Calculated properties

- ZrGeSi2Se8 in I-4: DFT-LDA (remark: doubtful: it includes the strain energy of another functional's geometry) heat of formation -0.43 eV/atom
- monoclinic Ge2SnN4 in Pm: GGA-PBE (remark: doubtful: it includes the strain energy of another functional's geometry) heat of formation 0.19 eV/atom
- Sn2GeTe4Se2, nanosheet: GGA-PBEsol heat of formation -0.07 eV/atom
- cubic perovskite KNbO3: GGA-PBEsol heat of formation -2.61 eV/atom [experimental value: KNbO3 (orthorhombic perovskite, Amm2): formation enthalpy = -1336 kJ/mol (powder, 298 K, oxide melt solution calorimetry with thermochemical cycle)]